DFT results

When the (110) surface of zinc-blende gallium phosphide in F-43m (7.7 Å thick) is calculated with PW91, the ionization potential is 5.45 eV. As measured, it has an ionisation energy of 6.01 eV ((110) face).
When the (001) surface of ordered Zr₀.₅Ti₀.₅O₂ in I4₁/a (5.2 Å thick) is calculated with PBEsol, the ionization potential is 7.41 eV.